Simulation summary

Within LDA, tetragonal GaAlAg2Te4 (space group I-4) is found to have a calculated widest gap near the Fermi level of 0.557 eV and a calculated gap between filled and empty levels of 0.557 eV. A substitutional zirconium impurity at the titanium site in rhombohedral BiTiLa2O6 (space group R3) (1 of 4 replaced) was studied in HSEsol, where its calculated widest gap near the Fermi level equals 1.693 eV, its calculated gap between filled and empty levels equals 1.461 eV, its net spin moment of the cell equals 4 μB and its largest spin moment on one atom equals 0.117 μB. Within LDA, a neutral interstitial lithium atom in cubic gallium monoarsenide (periodic cell with 32 atoms) is found to have a calculated widest gap near the Fermi level of 0.293 eV and a calculated gap between filled and empty levels of 0.000 eV. Experimentally, undoped GaAs (F-43m) has a band gap of 1.43 eV (bulk). rhombohedral In7P2As5 (space group R3m) was studied in LAK, where its calculated widest gap near the Fermi level equals 0.756 eV and its calculated gap between filled and empty levels equals 0.756 eV. Within AM05, a substitutional mercury impurity at the cadmium site in cubic CdSr3F8 (space group Pm-3m) (1 of 4 replaced) is found to have a calculated widest gap near the Fermi level of 4.271 eV and a calculated gap between filled and empty levels of 4.271 eV. monoclinic SnGeSiN4 (space group Pm) was studied in GGA-PBE, where its calculated widest gap near the Fermi level equals 1.491 eV and its calculated gap between filled and empty levels equals 1.491 eV. Within LDA, monoclinic Bi2Hg3S2Cl8 (space group C2/m) is found to have a calculated widest gap near the Fermi level of 2.882 eV and a calculated gap between filled and empty levels of 2.882 eV. As measured, Bi2Hg3S2Cl8 (C2/m) has a band gap of 3.26 eV (optical measurement). A substitutional antimony impurity at the silicon site in tetragonal tribarium silicate (space group I4/mcm) (1 of 4 replaced) was studied in HSEsol (remark: doubtful), where its calculated widest gap near the Fermi level equals 1.786 eV.